Formula; Symmetry; Case; expt.; Theory; Remark; Result
Sr2CoBi2O6; Cmmm; -; -; PBE+U; -; maximum spin magnetic moment on a single atom 2.920 μB
BaNi2P2O8; R-3; (10-10) biaxial strain, ε = +1%; unstrained BaNi2P2O8 (R-3): ordered moment 2 μB (for Ni, 4.2 K, neutron diffraction); vdW-DF-cx; -; maximum spin magnetic moment on a single atom 1.547 μB
MnGeP3; Pnma; -; -; DFT-PBE; -; maximum spin magnetic moment on a single atom 2.100 μB
Mg7IrCo4; Cm; -; -; DFT-PBE; -; maximum spin magnetic moment on a single atom 1.400 μB
CrN; I4/mmm; -; CrN (NaCl type): ordered moment 2.4 μB (for Cr, low temperature, neutron diffraction); DFT-PBE; -; maximum spin magnetic moment on a single atom 2.044 μB
La5NiSb3O16; P-1; -; -; DFT-r2SCAN; -; maximum spin magnetic moment on a single atom 1.680 μB
Ni4TiGeO8; F-43m; (111) biaxial strain, ε = +2.25%; -; DFT-PBEsol; -; "maximum spin magnetic moment on a single atom 1.523 μB; strain-induced change in total energy 8.738 meV per atom; avg. in-plane stress (+ = tension) 6.313 GPa"
Rb2CuCl4; Cmce; biaxially strained by +2% in the (001) plane, cell otherwise fixed; -; DFT-PBEsol; -; "maximum spin magnetic moment on a single atom 0.503 μB; strain-induced change in total energy 2.152 meV per atom; avg. in-plane stress (+ = tension) 0.712 GPa"
VCr2AlO6; R3; -; -; PBE+U; not the ground state; maximum spin magnetic moment on a single atom 3.039 μB
Li2MnCu2O4; Cmcm; -; -; PBE+U; -; maximum spin magnetic moment on a single atom 3.990 μB
FePS4; -; sheet, on the lattice of NiPS4; -; DFT-HSE06; -; maximum spin magnetic moment on a single atom 1.137 μB
ordered MnS0.5Te0.5; Cm; -; -; DFT-PBEsol; -; maximum spin magnetic moment on a single atom 3.676 μB
spinel MnFe2O4; Fd-3m; -; ordered moment 4.6 μB (spinel, powder, for Mn, 4.2 K, mean over tetrahedral A site, about 81% Mn, rest Fe, neutron diffraction); DFT (LDA); -; maximum spin magnetic moment on a single atom 3.888 μB
Gd3Ga2Al10; Imm2; -; -; PBE+U; -; maximum spin magnetic moment on a single atom 6.950 μB
MgZnV2F10; C2; -; -; DFT-PBEsol; -; maximum spin magnetic moment on a single atom 1.851 μB
Li8CrO6; P6_3cm; -; -; DFT-r2SCAN; -; maximum spin magnetic moment on a single atom 1.840 μB
Bi2AlFeO6; R3; +3% uniaxial strain along [0001], other dimensions held; -; HSEsol; not the ground state; maximum spin magnetic moment on a single atom 4.182 μB
CoNiO2; P2/m; -; -; DFT-r2SCAN; -; maximum spin magnetic moment on a single atom 2.537 μB
Na4Co2O5; P2_1/c; -; -; DFT-r2SCAN; -; maximum spin magnetic moment on a single atom 2.780 μB
Cr4GeS8; F-43m; on the lattice of V4GeS8; -; DFT-r2SCAN; -; maximum spin magnetic moment on a single atom 2.940 μB
La4CrGa6Ge6; Im-3m; -; -; DFT-PBE; -; maximum spin magnetic moment on a single atom 2.150 μB
BiFeO3; R3m; -; BiFeO3 (R3c): ordered moment 3.75 μB (for Fe); DFT-r2SCAN; -; maximum spin magnetic moment on a single atom 3.970 μB
NaNi2BiO4; P4/nmm; -; -; PBE+U; -; maximum spin magnetic moment on a single atom 1.740 μB
K3Mn2FeO6; P-1; -; -; PBE+U; -; maximum spin magnetic moment on a single atom 4.210 μB
CrVO3; R3c; -; -; LAK; -; maximum spin magnetic moment on a single atom 2.955 μB
CaCr2Ge2O8; P-3c1; -; -; DFT-r2SCAN; -; maximum spin magnetic moment on a single atom 2.780 μB
SrPbCrNbO6; F-43m; -; -; DFT-PBEsol; -; maximum spin magnetic moment on a single atom 2.542 μB
MnV2RuO6; R3; -; -; DFT-HSE06; doubtful; maximum spin magnetic moment on a single atom 4.143 μB
NaFeO2; C2/m; (100) biaxial strain, ε = +2.4%; unstrained NaFeO2 (β, Pna21): ordered moment 4.2 μB (for Fe, 290 K); DFT-r2SCAN; -; maximum spin magnetic moment on a single atom 4.091 μB
Zr5FeAs3; P6_3/mcm; -; -; DFT-PBE; -; maximum spin magnetic moment on a single atom 1.520 μB
SrCo3Ir4O12; Im-3; -; -; DFT-r2SCAN; -; maximum spin magnetic moment on a single atom 2.270 μB
LiMnBO3; P-6; -; -; DFT-r2SCAN; -; maximum spin magnetic moment on a single atom 4.540 μB